First-principles data

We ran r²SCAN on UOS in P4/nmm and found that its volume per atom is 16.7 Å3/atom. Experiment gives it a volume of 16.43 Å³/atom (100 K, diffraction).

We ran r²SCAN on VOF in P41212 and found that its volume per atom is 10.9 Å3/atom.